Calculated properties

Task: estimate the PBEsol result for Lu3InC in Pm-3m, #221 (+0.8% biaxial strain in the (110) plane).
Answer: mean atomic volume 21 Å³ per atom

Q: What does N12 give for Mg3La3RuPd2 in P-62m, #189?
A: The mean atomic volume is 23 Å³ per atom.

Task: estimate the PBEsol result for Ir2P5O12 in C2/m.
Answer: mean atomic volume 13 Å³ per atom

Q: What does PBEsol give for TeO3 in R-3c, #167 (-1.6% uniaxial strain along [0001])?
A: The mean atomic volume is 12 Å³ per atom.
When unstrained TeO3 (R-3c) is measured, the volume is 11.27 Å³/atom (diffraction).